compound & space group & case & method & remark & result & measured \\
\hline
InGaAlP3 (indium gallium aluminum phosphide) & P3m1, trigonal & +4.5% shear strain between [0001] and [11-20] & DFT (PBE) & - & mean nearest-neighbour (NN) spacing 2.404 Å; shortest center-to-vertex distance in the In coordination polyhedron 2.497 Å; longest In bond length in the first coordination shell 2.579 Å & - \\
O2 Pb1 Se1 Zr1 & P4/mmm, tetragonal & at 6 GPa & DFT (PBE) & - & harmonic average of the effective mass of holes over crystal directions 0.177 m_e & - \\
TiWCo6 & P4/mmm & - & EAM (force field) & - & minimum optical phonon frequency ω_min at the Γ point (imaginary modes negative) 85.20 cm⁻¹ & - \\
KNaTiO3 (potassium sodium titanium oxide) & C2/c, monoclinic & - & DFT (PBE) & doubtful & electron effective mass 3.62 m_e & - \\
BiCoO3 & R3c & -2% biaxial strain in the (0001) plane & DFT-LDA & doubtful: the average over energy may be far from the value at the Fermi level itself, and can even change the other way & near-Fermi-level density of states (DOS, window half-width ≈ 0.2 eV) 0.363 states/eV per atom & - \\
B2 NiMn & Pm-3m & at 4 GPa & DFT (PBE) & - & calculated band-gap energy 0.00 eV & NiMn (L1_0, P4/mmm) at ambient pressure: band gap 0 eV (a metal, no gap) \\
fluorite-type SrCl2 & Fm-3m, cubic & - & GW (G0W0 from LDA) & - & calculated lowest direct bandgap 8.086 eV & band gap 7.5 eV \\
HfSi (hafnium silicide) & Cmmm, orthorhombic & - & DFT (PBE) & - & volume per atom 17.7 A^3/atom & HfSi (Pnma): volume 16.97 Å³/atom (diffraction) \\
MoS2 & - & sheet & RPBE & - & harmonic average of the effective mass of holes over crystal directions 2.179 m_e & - \\
Ba3Ti3O8 (barium titanium oxide) & C2/m, monoclinic & -1% uniaxial strain along [100] & DFT (PBE) & - & volume per atom 14.3 A^3/atom & - \\
Re & P63/mmc, hexagonal & +2% uniaxial strain along [0001] & PET-MAD-S 1.6 (machine-learned potential) & - & minimum optical phonon frequency ω_min at the Γ point (imaginary modes negative) 77.17 cm⁻¹ & - \\
V-Pd-Cu-In compound V3PdCu3In & P4mm, tetragonal & - & DFT-LDA & - & near-Fermi-level density of states (DOS, window half-width ≈ 0.2 eV) 0.764 states/eV per atom & - \\
As1 Nb1 P1 Ta1 & Cm, monoclinic & - & SevenNet-l3i5 (machine-learned potential) & - & bulk modulus K 184 GPa & - \\
ordered TiSi0.5Ge0.5 & P-6m2, hexagonal & -2.4% biaxial strain in the (0001) plane & DFT-LDA & doubtful & near-Fermi-level density of states (DOS, window half-width ≈ 0.2 eV) 0.696 states/eV per atom & - \\
BaAg2O2 (barium silver oxide) & P-3m1, trigonal & - & DFT (PBE) & - & formation energy per atom -0.94 eV atom⁻¹ & - \\
Sn3N4 (tin nitride) & I-43d, cubic & - & DFT (PBEsol) & without LO-TO splitting & highest-frequency Γ mode without LO–TO splitting 665 cm⁻¹ & - \\
ZnHg4S5 & I-4m2 & - & B3LYP & - & calculated band-gap energy 1.02 eV & - \\
ordered Cd0.5Zn0.5S & R3m, rhombohedral & -0.5% biaxial strain in the (10-10) plane & HSE06@PBE & - & calculated lowest direct bandgap 2.386 eV & - \\
NbP (niobium phosphide) & F-43m, cubic & - & DFT (PBEsol) & - & volume per atom 21.1 A^3/atom & - \\
ZrWC2 (zirconium tungsten carbide) & P4/mmm, tetragonal & - & PET-OMat-S (machine-learned potential) & - & formation energy per atom -0.34 eV atom⁻¹ & - \\
Ge2Al2S5 & P-3m1 & - & DFT-LDA & without LO-TO splitting & highest-frequency Γ mode without LO–TO splitting 425 cm⁻¹ & - \\
Ge1 O3 Ti1 & Pm-3m, cubic & - & DFT (PBE) & - & G_VRH 82.67 GPa; VRH Young's modulus 215.3 GPa; C11 311.4 GPa; C12 116.9 GPa; C44 74.16 GPa & - \\
Co-Au-In-Al compound Co2Au2In3Al3 & Pm, monoclinic & +1.2% biaxial strain in the (001) plane & DFT-LDA & doubtful & near-Fermi-level density of states (DOS, window half-width ≈ 0.2 eV) 0.343 states/eV per atom & - \\
ordered Sc0.5Al0.5N & Pna21, orthorhombic & -1.5% biaxial strain in the (100) plane & DFT-LDA & - & electron effective mass 1.02 m_e & - \\
NbMoSn2S8 (niobium molybdenum tin sulfide) & Pmm2, orthorhombic & +1.5% biaxial strain in the (010) plane & DFT-LDA & - & near-Fermi-level density of states (DOS, window half-width ≈ 0.4 eV) 0.460 states/eV per atom & - \\
Gd2TiAlO6 & P4/mmm & - & DFT (PBEsol) & - & lattice parameter a 5.345 Å; c lattice constant 3.805 Å; calculated density 7.415 g/cm^3; mean nearest-neighbour (NN) spacing 2.029 Å & - \\
tetragonal BaTiO3 & P4mm & +1.2% uniaxial strain along [001] & DFT (PBE) & - & minimum optical phonon frequency ω_min at the Γ point (imaginary modes negative) -110.6 cm⁻¹ & - \\
MnPtNi & P3m1 & - & PET-OMat-S (machine-learned potential) & not the ground state & volume per atom 13.6 A^3/atom & - \\
C1 N1 Sc2 & R-3m, rhombohedral & - & DFT-LDA & - & calculated band-gap energy 0.00 eV & - \\
As1 Cl1 Li2 & P-6m2, hexagonal & at 6 GPa & DFT (PBEsol) & - & lattice parameter a 3.604 Å; c lattice constant 11.17 Å; calculated density 3.284 g/cm^3; mean nearest-neighbour (NN) spacing 2.422 Å; shortest center-to-vertex distance in the As coordination polyhedron 2.278 Å; longest As bond length in the first coordination shell 2.615 Å & - \\
cristobalite-type BPO4 & I-4, tetragonal & -1.5% uniaxial strain along [110] & DFT (PBE) & - & mean ε_trans 0.142 % & - \\
ordered Cd0.25Zn0.75Te & Cm, monoclinic & -2.25% biaxial strain in the (001) plane & Stillinger-Weber (force field) & - & ΔE vs. the undeformed cell 7.345 meV per atom; average of the two in-plane principal stresses (tension taken as positive) -1.764 GPa & - \\